DFT results

| Compound | Symmetry | System | Theory | Remark | Result | measured |
|---|---|---|---|---|---|---|
| Zr2TaRu6Sn3 | Cmmm | - | mBEEF | doubtful: it includes the strain energy of another functional's geometry | E_form -0.46 eV/atom | - |
| Ca2Te3Zn | P6_322, no. 182 | - | HSE | - | E_form -1.22 eV/atom | - |
| Co2P2Zr | P-3m1, no. 164 | - | GGA-PBEsol | - | volume per atom 13.7 A^3/atom | - |
| CGaSc2Zr | P4/mmm, no. 123 | - | GGA-PBEsol | - | volume per atom 17.4 A^3/atom | - |
| LiN3 (lithium azide) | R-3m, no. 166 | - | HSEsol | without LO-TO splitting | maximum zone-center phonon frequency (no LO-TO splitting) 2370 cm⁻¹ | LiN3 (C2/m): highest zone-centre phonon = 2092 cm⁻¹ (infrared-active asymmetric azide stretch) |
| Ta2WB6 | R-3m | - | PET-OMat-S (machine-learned potential) | - | elastic constant C44 182.2 GPa; Poisson's ratio (Hill) 0.255; longitudinal wave speed cL in a polycrystal 6.489 km s⁻¹; shear sound speed (polycrystalline) 3.724 km s⁻¹; Debye temperature from elastic wave velocities 589.5 K | - |
| AgAu5 | Cmmm, no. 65 | ε_[010] = -0.5%, uniaxial | PET-OMAD-S (machine-learned potential) | - | E_strained − E_unstrained 0.058 meV per atom; uniaxial stress (+ tensile, − compressive) -0.226 GPa | - |
| Cu4InMn | F-43m, no. 216 | ε_[110] = +1%, uniaxial | PET-OMat-S (machine-learned potential) | - | E_strained − E_unstrained 0.459 meV per atom; uniaxial stress (+ tensile, − compressive) 1.036 GPa | - |
| InAl2P2As | I-4m2 | - | GGA-PBEsol | - | min. optical phonon freq. at Γ (imag. as negative) 77.97 cm⁻¹; direction-averaged optical dielectric constant 9.534; average lattice thermal conductivity at 300 K 25.38 W/m-K; lattice thermal conductivity κ⊥ (normal to c) at 300 K 28.94 W/m-K; isotropic average of the lattice thermal conductivity tensor at 300 K in the absence of isotopic disorder 25.44 W/m-K; directionally averaged long-wavelength refractive index 3.088 | - |
| MoS2Se2V | P3m1, no. 156 | under 2 GPa | HSE12s | - | theoretical energy gap 0.00 eV | - |
| MoP4Ta2Zr | Pmm2, no. 25 | - | rMS-RPBEl | - | average DOS within approximately ±0.2 eV of the Fermi level 0.253 states/eV per atom | - |
| GaInO8Sb2 | P-1, no. 2 | - | HSE | - | E_form -1.57 eV/atom | - |
| Sc4TiVNi6 | C2/m | at 15 GPa | r²SCAN | - | a-axis length 8.219 Å; unit-cell parameter b 5.913 Å; lattice constant c 6.922 Å; calculated density 6.521 g/cm³; mean nearest-neighbor separation 2.434 Å; d_min(Ti–first shell) 2.381 Å | - |
| AgY4Zn | P4/mmm, no. 123 | - | DFT-LDA | - | E_form -0.21 eV/atom | - |
| wurtzite gallium phosphide | - | ε_[11-20] = -0.8%, uniaxial | GFN1-xTB (tight binding) | - | E_strained − E_unstrained 0.484 meV per atom; uniaxial stress (+ tensile, − compressive) -0.867 GPa | - |
| Li3NbS3Te | R3m, no. 160 | - | GGA-PBEsol | - | E_form -1.01 eV/atom | - |
| MgB2GeO6 | R-3 | +4.5% biaxial strain in the (11-20) plane, other dimensions held | r²SCAN | - | min. optical phonon freq. at Γ (imag. as negative) 196.4 cm⁻¹; direction-averaged optical dielectric constant 3.165; directionally averaged long-wavelength refractive index 1.779 | - |
| SSnTe7Zr3 | P3m1, no. 156 | (0001)-plane biaxial strain: -3.6%, cell clamped out of plane | HSE | - | average DOS within approximately ±0.4 eV of the Fermi level 0.240 states/eV per atom | - |
| Cr6AlSi | P4/mmm | - | GGA-PBEsol | doubtful | elastic constant C13 128.5 GPa; elastic constant C33 325.7 GPa; elastic constant C44 129.8 GPa; maximum local spin moment 1.469 μB; Poisson's ratio (Hill) 0.253; longitudinal wave speed cL in a polycrystal 7.076 km s⁻¹ | - |
| FeMgPt2 | P4/mmm, no. 123 | - | r²SCAN | - | average DOS within approximately ±0.2 eV of the Fermi level 0.462 states/eV per atom; mean Fermi velocity ⟨vF⟩ 5.436 10⁵ m/s; spin polarisation in the vicinity of the Fermi level -55.57 %; maximum local spin moment 3.399 μB | - |
| C2CsCu | P4_2/mmc, no. 131 | ε_[110] = +1.5%, uniaxial | GGA-PBEsol | - | volume per atom 27.2 A^3/atom | - |
| TiMoGe2Si2 | Amm2 | +1% uniaxial strain along [001] | r²SCAN | - | a-axis length 4.607 Å; unit-cell parameter b 4.636 Å; lattice constant c 8.212 Å; calculated density 6.537 g/cm³; mean nearest-neighbor separation 2.665 Å; d_min(Si–first shell) 2.660 Å | - |
| AlCuPdRh | F-43m, no. 216 | - | HSE | - | average DOS within approximately ±0.2 eV of the Fermi level 0.163 states/eV per atom; mean Fermi velocity ⟨vF⟩ 10.05 10⁵ m/s | - |
| ordered NaBr0.5Cl0.5 | P4/mmm, no. 123 | - | DFT-LDA | - | volume per atom 22.5 A^3/atom | - |
| AuCuLa10 | I4/mmm, no. 139 | - | AM05 | - | average DOS within approximately ±0.4 eV of the Fermi level 1.434 states/eV per atom | - |
| CN3VW3 | Pmm2, no. 25 | - | GGA-PBEsol | - | electrical resistivity at 300 K 17.0 uOhm cm | - |
| AgCd2Sc | Fm-3m, no. 225 | - | HSE | - | bulk modulus B 74 GPa | - |
| AlGa2LuO6 | R-3, no. 148 | - | MACE-MPA-0 (machine-learned potential) | - | E_form -2.65 eV/atom | - |
| O6P2Pd | Pmna, no. 53 | ε_[100] = -1.5%, uniaxial | r²SCAN | - | volume per atom 13.6 A^3/atom | unstrained O6P2Pd (Pmna): volume = 13.41 Å³/atom (diffraction) |
| SrHfF6 | Fm-3m | - | PBEsol0+SOC | - | theoretical energy gap 10.13 eV | - |
| AlAs5GaIn2Sb | Cm, no. 8 | ε_[001] = +3%, uniaxial | SevenNet-0 (machine-learned potential) | - | volume per atom 28.0 A^3/atom | - |
| Rh9Ta2Zr | P-3m1, no. 164 | - | HSE03 | - | volume per atom 14.5 A^3/atom | - |